{"formula": "NbVC2", "sg": "R-3m", "xc": "GGA-PBEsol", "density of electronic states g(E) within roughly 0.4 eV on either side of the Fermi level [states/eV per atom]": 0.444}
{"formula": "Si5Ge3Sn2", "sg": "R3m", "xc": "PET-OMat-S (machine-learned potential)", "G_VRH [GPa]": 39.49, "Young's modulus (Voigt–Reuss–Hill average) [GPa]": 97.61, "stiffness matrix element C11 [GPa]": 118.0, "stiffness matrix element C12 [GPa]": 33.05, "stiffness matrix element C13 [GPa]": 30.47, "stiffness matrix element C33 [GPa]": 130.7}
{"formula": "PbCsBrCl2", "sg": "Pmn21", "xc": "GGA-PBEsol", "harmonic mean of the directional hole effective masses [m_e]": 1.643, "enthalpy of mixing ΔH_mix from the Pnma end members CsPbBr3 and CsPbCl3 [meV/atom]": 1.814}
{"formula": "TiSi2O6", "sg": "C222", "case": "neutral Ti vacancy, 36-atom cell, from the pure elements", "xc": "MACE-MPA-0 (machine-learned potential)", "formation energy E_f [eV]": 16.63}
{"formula": "SnO2 (stannic oxide)", "sg": "P3221", "case": "(0001) slab, 10.4 Å slab", "xc": "HSE", "theoretical electronic band gap [eV]": 3.32, "experiment": "bulk SnO2 (P42/mnm): band gap 3.5 eV (approximate)"}
{"formula": "TiSTe", "sg": "P3m1", "case": "sheet, 4 layers", "xc": "r²SCAN", "remark": "doubtful", "density of electronic states g(E) within roughly 0.2 eV on either side of the Fermi level [states/eV per atom]": 0.320}
{"formula": "wolframite-type MnMoO4", "sg": "P2/c", "xc": "GGA-PBEsol", "remark": "not the ground state", "largest on-site spin moment [μB]": 3.730}
{"formula": "Al4GeO8", "sg": "C2/m", "xc": "GGA-PBEsol", "theoretical largest gap near E_F [eV]": 3.883, "theoretical occupied-unoccupied gap [eV]": 3.883}
{"formula": "MgCd2SeTe2", "sg": "P3m1", "xc": "PBEsol+D3", "theoretical electronic band gap [eV]": 0.74}
{"formula": "Ni-Ag compound NiAg3", "sg": "Pm-3m", "xc": "GGA-PBEsol", "volume [Å³/atom]": 15.0}
{"formula": "magnesium iron fluoride MgFeF4", "sg": "Cmmm", "case": "(100) slab, 10.0 Å slab", "xc": "HSEsol", "ionisation energy [eV]": 6.00}
{"formula": "cesium palladium mercury iodide Cs2PdHgI6", "sg": "I4/mmm", "xc": "GGA-PBE", "theoretical largest gap near E_F [eV]": 0.948, "theoretical occupied-unoccupied gap [eV]": 0.948}
{"formula": "ordered SnS0.5Se0.5", "sg": "R-3m", "xc": "GGA-PBE", "volume [Å³/atom]": 26.4}
{"formula": "tin silicide SnSi5", "sg": "P3m1", "case": "(11-20) slab, film thickness: 8.0 Å, termination: H", "xc": "HSE06@PBE", "electron affinity χ [eV]": 3.27}
{"formula": "ordered Hf0.5Ti0.5O2(100) surface", "sg": "Pmn21", "case": "5.8 Å slab", "xc": "TPSS", "ionisation energy [eV]": 7.62}
{"formula": "ordered Ta0.5Nb0.5Ru", "sg": "P4/mmm", "xc": "GGA-PBEsol", "stiffness matrix element C13 [GPa]": 191.0, "stiffness matrix element C33 [GPa]": 353.9, "stiffness matrix element C44 [GPa]": 82.18, "polycrystalline Poisson's ratio ν (Hill average)": 0.339, "v_L (polycrystal) [km/s]": 5.474, "speed of sound (shear waves, polycrystal) [km/s]": 2.702}
{"formula": "Cu-Sn compound CuSn4", "sg": "Ccce", "case": "(110) slab, 8.3 Å slab", "xc": "WC", "workfunction [eV]": 4.00}
{"formula": "titanium ruthenium oxide TiRuO4", "sg": "Cmmm", "case": "(010) slab, 13.3 Å slab", "xc": "r²SCAN", "remark": "doubtful: it includes the strain energy of another functional's geometry", "γ_surf [J/m^2]": 0.68}
{"formula": "hafnium vanadium selenide HfVSe4", "sg": "P2/m", "case": "two-dimensional crystal, 2 ML", "xc": "GGA-PBEsol", "density of electronic states g(E) within roughly 0.2 eV on either side of the Fermi level [states/eV per atom]": 0.466, "spin polarization near the Fermi level [%]": 73.51, "largest on-site spin moment [μB]": 1.142}
{"formula": "KNbO3", "sg": "Pm", "case": "W substituting for Nb, under +2.25% of biaxial strain in the (001) plane, 1 in 6", "xc": "LDA", "b-axis lattice constant [angstrom]": 4.036, "lattice parameter c [angstrom]": 4.036, "average distance from the dopant site to its 6 nearest neighbors [angstrom]": 1.941, "change in cell volume per atom [%]": 0.011}
{"formula": "scandium iron antimonide Sc6FeSb2", "sg": "P-62m", "xc": "GGA-PBE", "volume [Å³/atom]": 22.0, "experiment": "volume 21.81 Å³/atom (diffraction)"}
{"formula": "W-Mo compound W2Mo5", "sg": "C2/m", "xc": "SevenNet-l3i5 (machine-learned potential)", "ΔH_f [eV per atom]": -0.03}
{"formula": "ordered Sn0.5Ge0.25Si0.25(11-20) surface", "sg": "R3m", "case": "film thickness: 6.4 Å, termination: H", "xc": "RPBE", "ionisation energy [eV]": 4.73}
{"formula": "ordered Ge0.5Si0.5O2(001) surface", "sg": "P2/c", "case": "7.0 Å slab", "xc": "HSE03", "ionisation energy [eV]": 8.35}